DFT results

compound; symmetry; functional; remark; magnetic moment [μB per atom]; measured
pseudowollastonite-type YSiO2N; C2/c, monoclinic; r²SCAN; -; 0.00; -
xanthiosite (Ni3(AsO4)2); -; r2SCAN+U; -; 0.00; -
triclinic Mg6Ni; P-1, triclinic; r²SCAN; -; 0.00; -
monoclinic SmHfF7; P2_1, monoclinic; r2SCAN+rVV10; 4f moments left out; 0.00; -
tetragonal NbRh; P4/mmm, tetragonal; r²SCAN; -; 0.00; -
rhombohedral Ti6GeN; R-3m, rhombohedral; r²SCAN; -; 0.00; -
orthorhombic CdCr2Se3S; Imm2, orthorhombic; r²SCAN; -; 0.86; -
orthorhombic Sr2Ta2O7; Cmcm, orthorhombic; r²SCAN; -; 0.00; -
orthorhombic Sc2Se2S; Fddd, orthorhombic; r²SCAN; -; 0.00; -
monoclinic K2CaP2O6; C2/m, monoclinic; r²SCAN; -; 0.00; -
monoclinic Sc3AsTe3; P2_1/m, monoclinic; r2SCAN+rVV10; -; 0.00; -
monoclinic As2TeS2; C2/m, monoclinic; rev-vdW-DF2; -; 0.00; -
pyroxene-type BiGaO3; -; r2SCAN+rVV10; -; 0.00; -
orthorhombic Sr3Ni7N4; Immm, orthorhombic; r²SCAN; the magnetic order is undecided; 0.13; -
wolframite-type NiWO4; -; r²SCAN; -; 0.00; -
orthorhombic Ag2SeO4; Fddd, orthorhombic; r2SCAN+rVV10; -; 0.00; -
MgNi6As4; P-6m2; r²SCAN; -; 0.00; -
Cs2VP4O13; I4mm; r2SCAN+U; the magnetic order is undecided; 0.05; -
rhombohedral Fe3Sn2; R-3m, rhombohedral; GGA-PBEsol; -; 1.19; net moment 1.26 μB/atom (roughly, at 5 K, by magnetometry, on a single crystal)
MgTe; F-43m; r2SCAN+rVV10; -; 0.00; -
GaTeCl; Pnnm; optB86b-vdW; -; 0.00; -
skutterudite-type NiSb3; -; r²SCAN; -; 0.00; -
monoclinic Ba2AgAu2; C2/m, monoclinic; r²SCAN; -; 0.00; -
tetragonal CoNiPt2; P4/mmm, tetragonal; r²SCAN; -; 0.93; -
Ni2HfSb; P63/mmc; r²SCAN; -; 0.00; -
tetragonal CaY2O2; I4/mmm, tetragonal; r²SCAN; -; 0.00; -
monoclinic BaBi2Mo4O16; C2/c, monoclinic; r2SCAN+rVV10; -; 0.00; -
orthorhombic Th5SiSe4; Immm, orthorhombic; r²SCAN; -; 0.00; -
tetragonal BaCa2Ti2H14; I4/mmm, tetragonal; r²SCAN; -; 0.00; -
NaInO; C2/m; r²SCAN; -; 0.00; -
rhombohedral CrP2Se6; R3, rhombohedral; r2SCAN+rVV10; -; 0.22; -
cubic Ru2VIn; Fm-3m, cubic; r²SCAN; -; 0.00; -